{"compound": "VTiNa6O7", "space_group": "Pc, No. 7", "method": "PBE+U", "energy of formation [eV/atom]": -2.3}
{"compound": "AgKBr2", "space_group": "P4/mmm", "method": "PET-MAD-S 1.6 (machine-learned potential)", "energy of formation [eV/atom]": -1.2}
{"compound": "CuGeAl2S5", "space_group": "P3m1, No. 156", "method": "DFT-LDA", "energy of formation [eV/atom]": -0.9}
{"compound": "Si3CO8", "space_group": "C2, No. 5", "method": "DFT (PBE)", "energy of formation [eV/atom]": -2.3}
{"compound": "IrPd3La2Ge4", "space_group": "P4mm, No. 99", "method": "PET-MAD-S 1.6 (machine-learned potential)", "energy of formation [eV/atom]": -0.9}
{"compound": "LaMnGa2", "space_group": "P4/mmm", "method": "DFT (PBEsol)", "energy of formation [eV/atom]": -0.2}
{"compound": "vanadium mononitride (VN)", "space_group": "P63/mmc, No. 194", "method": "DFT (PBE)", "remark": "doubtful: it includes the strain energy of another functional's geometry", "energy of formation [eV/atom]": -1.3, "experimental value": "VN (Fm-3m): formation enthalpy = -217.1 kJ/mol (combustion calorimetry)"}
{"compound": "In2Hg2Co2Ho5", "space_group": "Pbam, No. 55", "method": "DFT (PBE)", "energy of formation [eV/atom]": -0.4}
{"compound": "LaYGa2O6", "space_group": "P4/mmm", "method": "DFT (PBE)", "remark": "doubtful: it includes the strain energy of another functional's geometry", "energy of formation [eV/atom]": -2.4}
{"compound": "Mg3Sb2", "space_group": "P-3m1", "method": "PBE+D3", "energy of formation [eV/atom]": -0.4, "experimental value": "formation enthalpy = -68.1 kcal/mol"}
{"compound": "Sn4S5Se3", "space_group": "Pm", "system": "Pm order with 50% unlike pairs", "method": "revTPSS", "remark": "doubtful: it includes the strain energy of another functional's geometry", "energy of formation [eV/atom]": -0.4}
{"compound": "Zn4SSe2Te", "space_group": "P3m1, No. 156", "method": "AM05", "remark": "doubtful: it includes the strain energy of another functional's geometry", "energy of formation [eV/atom]": -0.5}
{"compound": "MoW3O12", "space_group": "Amm2, No. 38", "method": "DFT (PBEsol)", "energy of formation [eV/atom]": -2.2}
{"compound": "NiPtRh6", "space_group": "P-6m2, No. 187", "method": "BLYP", "remark": "doubtful: it includes the strain energy of another functional's geometry", "energy of formation [eV/atom]": 0.1}
{"compound": "MoTiLi2O6", "space_group": "R3, No. 146", "method": "DFT (PBE)", "energy of formation [eV/atom]": -2.4}
{"compound": "CdAu4Na2S4", "space_group": "Ibam, No. 72", "method": "DFT (PBE)", "energy of formation [eV/atom]": -0.5}
{"compound": "4H-SiC", "space_group": "P63mc", "method": "DFT-LDA", "energy of formation [eV/atom]": -0.3, "experimental value": "formation enthalpy = -66.6 kJ/mol, or -0.345 eV/atom (4H)"}
{"compound": "CCoTS (Cu2CoSnS4)", "space_group": "C2, No. 5", "method": "DFT (PBE)", "energy of formation [eV/atom]": -0.3}
{"compound": "Sn2GeC", "space_group": "P3m1, No. 156", "method": "PET-OMAD-S (machine-learned potential)", "energy of formation [eV/atom]": 0.6}
{"compound": "PbZnS2", "space_group": "P4mm, No. 99", "method": "optB88-vdW", "energy of formation [eV/atom]": -0.5}
{"compound": "CoFeB2", "space_group": "I-4m2, No. 119", "method": "DFT-LDA", "remark": "doubtful: it includes the strain energy of another functional's geometry", "energy of formation [eV/atom]": -0.5}
{"compound": "TaW3GeSi7", "space_group": "Cm, No. 8", "method": "DFT (PBEsol)", "energy of formation [eV/atom]": -0.4}
{"compound": "KBiZr2O6", "space_group": "C2/m", "method": "MACE-MPA-0 (machine-learned potential)", "energy of formation [eV/atom]": -2.6}
{"compound": "ScAuSe2", "space_group": "I41/amd, No. 141", "method": "WC", "remark": "doubtful: it includes the strain energy of another functional's geometry", "energy of formation [eV/atom]": -0.9}